At the PET-OMAD-S (machine-learned potential) level, orthorhombic SnGa2MgN4 (Pmm2) shows an arithmetic mean of the Voigt and Reuss shear moduli of 74.52 GPa, a polycrystalline Young's modulus (Hill) of 190.9 GPa, a polycrystalline Poisson's ratio ν (Hill average) of 0.281, an isotropic aggregate VP of 6.640 km s⁻¹, a transverse sound velocity vt of the polycrystalline aggregate of 3.666 km s⁻¹ and a θD^el of 521.7 K.
At the HSE12s+SOC level, hexagonal dihafnium sulfide (P6_3/mmc) (under uniaxial strain of -2.4% in the [1-100] direction, other dimensions fixed) (remark: doubtful) shows an electronic density of states near the Fermi level (within about 0.2 eV) of 0.381 states/eV per atom.
According to r2SCAN+rVV10, trigonal ordered CrS1.5Se0.5 (P3m1) has a cell volume per atom of 17.1 Å³/atom.
According to PBEsol, Cd3Be2S3Te2 (I-4m2) has a wavenumber of the lowest-lying optical phonon at the Brillouin zone centre (negative if imaginary) of 34.98 cm⁻¹.
At the PBEsol level, monoclinic NiCoGeSi (Pm) ((001)-plane biaxial strain: -0.5%) shows a theoretical band gap Eg of 0.00 eV.
When C20H12N4S4 (C2/c) at ambient pressure is measured, the volume is 11.37 Å³/atom (293 K, diffraction). At the LDA level, monoclinic C20H12N4S4 (C2/c) (pressure: 1 GPa) shows a cell volume per atom of 9.5 Å³/atom.
At the PET-OMAD-S+D3(BJ) (machine-learned potential) level, BiGaSeO6 (P312) (remark: without LO-TO splitting) shows a highest phonon wavenumber at q = 0 (without LO–TO splitting) of 694 cm⁻¹.
In the lab, WMn3O6 (Ni3TeO6-type, R3) shows an ordered moment of 4.4 μB (for Mn, 5 K, neutron powder diffraction). According to HSE06, rhombohedral WMn3O6 (R-3) (remark: not the ground state) has a largest on-site spin moment of 4.138 Bohr magnetons and a median photon energy hν for optical transitions of 7.304 eV.
At the HSE06 level, monoclinic Al3Ga3ScN7 (Cm) (-4.5% uniaxial strain parallel to [010]) shows a theoretical band gap Eg of 3.83 eV.
According to r2SCAN, orthorhombic CuPd2Ge (Pmmn) has a cell volume per atom of 13.9 Å³/atom.
At the r2SCAN level, hexagonal ordered NaSe0.5S0.5 (P6_3mc) ((10-10)-plane biaxial strain: -1.6%) shows an average electron effective mass of 0.44 mₑ.
At the r2SCAN level, tetragonal CoIr2W (P4/mmm) shows a theoretical band gap Eg of 0.00 eV.
When C10H22 (P-1) at ambient pressure is measured, the volume is 7.93 Å³/atom (150 K, diffraction). According to HSE06+D3, n-decane (C10H22) (pressure: 0.5 GPa) has a cell volume per atom of 7.1 Å³/atom.
At the PBEsol+DMFT level, tetragonal V5Se4 (I4/m) shows a long-time d-shell moment in the paramagnet (maximum over sites) of 0.308 Bohr magnetons, a maximum short-time (τ = 0) d-shell moment of 1.902 Bohr magnetons and a quasiparticle mass renormalisation of 1.364.
According to PBEsol, orthorhombic AlYBaO4 (Imma) (constrained to the BaScAlO4 lattice) has an average electron effective mass of 0.56 mₑ.
At the r2SCAN+D3(BJ) level, orthorhombic tribromofluoromethane (Pnma) (remark: doubtful) shows an average electron effective mass of 1.52 mₑ.
At the AM05 level, monoclinic NiAuO2 (C2/c) (constrained to the AgNiO2 lattice) shows an electronic density of states near the Fermi level (within about 0.2 eV) of 0.487 states/eV per atom, a spin polarization ratio near the Fermi energy of 9.36 % and a largest on-site spin moment of 0.550 Bohr magnetons.
At the PBEsol level, Ba6Zn5O15 (R32) shows an E_form of -1.67 eV atom⁻¹.
According to rMS-RPBEl, rhombohedral InCdSbSe (R3m) has an E_form of -0.31 eV atom⁻¹.
At the PET-OMat-S (machine-learned potential) level, hexagonal zirconium disilicide (P6_422) shows a bulk modulus of 120 GPa.
According to LAK, MgMnPt2N (P4/mmm) (remark: not the ground state; doubtful) has a cell volume per atom of 14.7 Å³/atom.
At the rVV10 level, triclinic C10H14N4O3 (P-1) (remark: doubtful) shows a hole conductivity effective mass (directional harmonic mean) of 7.356 mₑ.
According to LDA, tetragonal Ni2Pt2Co3Mn (P-4m2) (pressure: 16 GPa) has an electronic density of states near the Fermi level (within about 0.2 eV) of 1.300 states/eV per atom, a spin polarization ratio near the Fermi energy of -7.49 % and a largest on-site spin moment of 2.815 Bohr magnetons.
At the HSE06 level, LaEuAg2Cu2Ge4 (C222) (remark: doubtful: it includes the strain energy of another functional's geometry) shows an E_form of -0.45 eV atom⁻¹.
According to r2SCAN+D3(BJ), monoclinic ScIn2BiTe6 (Cm) (remark: doubtful) has a hole conductivity effective mass (directional harmonic mean) of 0.423 mₑ.
At the PBEsol level, tetragonal InMn2CuTe4 (I-42m) shows a hole conductivity effective mass (directional harmonic mean) of 1.947 mₑ and a largest on-site spin moment of 4.068 Bohr magnetons.
At the LDA level, tetragonal InZn4Cu5 (P4/mmm) (-1.6% uniaxial strain parallel to [110]) shows an electronic density of states near the Fermi level (within about 0.2 eV) of 0.221 states/eV per atom.
At the optB88-vdW level, cubic AgNb3 (Pm-3n) shows a bulk modulus of 169 GPa.
At the PBEsol level, monoclinic VMgF6 (C2/m) ((100)-plane biaxial strain: +2%) shows a magnetic moment per atom of 0.12 μB/atom.
According to rMS-RPBEl, tetragonal InNi2Co (I-4m2) has a magnetic moment per atom of 0.59 μB/atom.
At the LDA level, rhombohedral Pt3O8 (R-3) ((0001)-plane biaxial strain: +1%) shows an electronic density of states near the Fermi level (within about 0.4 eV) of 0.623 states/eV per atom, a strain energy of 2.270 meV per atom and a mean in-plane stress (negative in compression) of 3.116 GPa.
According to MACE-MPA-0 (machine-learned potential), tetragonal cadmium aluminate (P-42m) (constrained to the CdGa2O4 lattice) has an arithmetic mean of the Voigt and Reuss shear moduli of 46.32 GPa, a polycrystalline Young's modulus (Hill) of 116.0 GPa, an elastic stiffness c11 of 118.8 GPa, an elastic stiffness c12 of 67.88 GPa, an elastic stiffness c13 of 48.57 GPa and an elastic stiffness c33 of 135.2 GPa.